DFT results

PET-OMat-S (machine-learned potential) run on In5SnSbAs2Te (P1) finished: V/N = 34.2 Å3/atom
PBEsol run on Mg2Cd4TeSe5 (P1) finished: V/N = 28.5 Å3/atom
MACE-MPA-0 (machine-learned potential) run on Ni2Ba2As2N (P-1) finished: V/N = 21.4 Å3/atom
HSE06 run on IrPd2AgO6 (R3) finished: V/N = 11.6 Å3/atom
r²SCAN+D3(BJ)-ATM run on Ti3Ge (Cmcm) finished: V/N = 15.8 Å3/atom
PBEsol run on TiTa3P4 (C2) finished: V/N = 15.4 Å3/atom
r2SCAN run on cadmium silicon phosphide chalcopyrite finished: V/N = 21.2 Å3/atom
PBEsol run on IrCo2MoTi2Si3 (Pm) finished: V/N = 13.1 Å3/atom
PET-MAD-S 1.6 (machine-learned potential) run on PdRuSc2 (P4/mmm) finished: V/N = 17.0 Å3/atom
MACE-MPA-0 (machine-learned potential) run on Ag3SiTe4 (I-42m) finished: V/N = 31.8 Å3/atom
PBEsol run on Cu2CdGeSe3S (Cm) finished: V/N = 21.9 Å3/atom
r2SCAN run on KRb2As (Cmcm) finished: V/N = 40.7 Å3/atom
vdW-DF-cx run on In2AgAsTe2 (I-4m2) finished: V/N = 32.6 Å3/atom
r2SCAN run on ScInAl2N4 (P3m1) finished: V/N = 12.7 Å3/atom
HSE06 run on AuCsS (Cmcm) finished: V/N = 35.4 Å3/atom
MACE-MPA-0 (machine-learned potential) run on GaInAl3Pt (I2_12_12_1) finished: V/N = 19.4 Å3/atom
r2SCAN run on La3Si2C2 (I4/mmm) finished: V/N = 21.7 Å3/atom
PET-MAD-S 1.6 (machine-learned potential) run on Zn2Cd4Se5Te (Cm) finished: V/N = 27.7 Å3/atom
r²SCAN+rVV10 run on ordered Si2Se0.75S0.25 (Cm) finished: V/N = 22.4 Å3/atom
LDA run on ordered HgAl1.5Ga0.5Se2 (Cm) finished: V/N = 25.4 Å3/atom
r2SCAN run on ordered Mo0.5W0.5Ni4 (P2/m) finished: V/N = 11.8 Å3/atom
AM05 run on Cs2ZnSbH (P21/m) finished: V/N = 35.5 Å3/atom
r2SCAN run on ordered Hf0.5Ti0.25Zr0.25O2 (I-4) finished: V/N = 11.0 Å3/atom
r2SCAN run on GaAgOS (P2_1/c) finished: V/N = 18.4 Å3/atom
Stillinger-Weber (force field) run on ordered Cd0.4Zn0.6S (C2) finished: V/N = 21.7 Å3/atom
PET-OMat-S (machine-learned potential) run on CoTiSr3BaO8 (Amm2) finished: V/N = 13.9 Å3/atom
HSE06 run on SnZrSiGeO8 (I-4m2) finished: V/N = 11.2 Å3/atom
HSE06+D3 run on MgMoO4 (C2/c) finished: V/N = 11.9 Å3/atom; vs expt.: MgMoO4 (C2/m): volume 13.23 Å³/atom (293 K, diffraction)
MACE-MPA-0 (machine-learned potential) run on ordered Hf0.5Zr0.5Ga (I4_1md) finished: V/N = 18.9 Å3/atom
MACE-MPA-0 (machine-learned potential) run on GaFe4Ti3 (P4/mmm) finished: V/N = 12.7 Å3/atom
PBEsol run on In3Al2YTe6 (C2/m) finished: V/N = 29.0 Å3/atom
r2SCAN run on LiNbO3-type ZnGeO3 (R3c) finished: V/N = 9.5 Å3/atom